Compound & Symmetry & System & Method & Remark & Volume [Å³ per atom] & experiment \\
\hline
ZrRuSb & #216 & - & PET-MAD-S 1.6 (machine-learned potential) & - & 21.1 & - \\
RbSnSb & #160 & - & PET-OMat-S+D3(BJ) (machine-learned potential) & - & 38.4 & - \\
Mn2W & #139 & - & r2SCAN+rVV10 & - & 13.9 & - \\
Mo2RhPt & #47 & - & PBEsol & - & 14.6 & - \\
LaRu2P2 & #139 & - & BEEF-vdW & - & 17.9 & - \\
AgSe & #12 & - & LDA & doubtful: it relaxed to a cell whose proportions differ from the given one's by over 8% & 19.4 & - \\
Pt5Ag & #123 & - & OFR2 & - & 15.4 & - \\
InHI & Immm & - & LDA & - & 26.0 & - \\
Rb2Sc2F4Br3Cl & #107 & - & HSE06 & - & 25.0 & - \\
ordered ZnSn0.5Si0.5As2 & #121 & (001) in-plane biaxial strain of -0.8% & HISS & - & 22.8 & - \\
InGa2AlSb4 & I-4 & +1% uniaxial strain along [110] & r2SCAN & - & 30.6 & - \\
Al3N2P & #156 & - & PBEsol+D3(BJ) & - & 13.0 & - \\
NiAuIn & #74 & +3% uniaxial deformation along [010] & MACE-MPA-0 (machine-learned potential) & - & 19.1 & - \\
indium monosulfide & #58 & (001) in-plane biaxial strain of +0.5% & MACE-MPA-0 (machine-learned potential) & - & 25.1 & unstrained InS (Pnnm): volume 23.29 Å³/atom (diffraction) \\
HfTa2N & #129 & - & PBEsol & - & 14.8 & - \\
Mg2CdZnSe4 & Cm & - & r2SCAN & - & 26.0 & - \\
Cu3Ga2 & #12 & - & PBEsol & - & 12.7 & - \\
ordered Cd0.2Hg0.8Se & #119 & - & r2SCAN & - & 29.4 & - \\
ordered Ba0.25Ca0.75O & #194 & - & rigid-ion Morse (force field) & - & 15.7 & - \\
Mg2TeSe & P4/mmm & - & r2SCAN+D4 & - & 23.2 & - \\
Au & Fm-3m & - & vdW-DF2 & - & 20.7 & volume 16.88 Å³/atom (293 K, diffraction) \\
ordered Hg0.25Zn0.75S0.25Te0.75 & #156 & - & MACE-MPA-0 (machine-learned potential) & - & 29.2 & - \\
BaSr3Cl4Br4 & I4mm & - & PBEsol & - & 30.9 & - \\
Pb4S2SeTe & P4mm & +3% uniaxial strain along [100] & rev-vdW-DF2 & - & 30.8 & - \\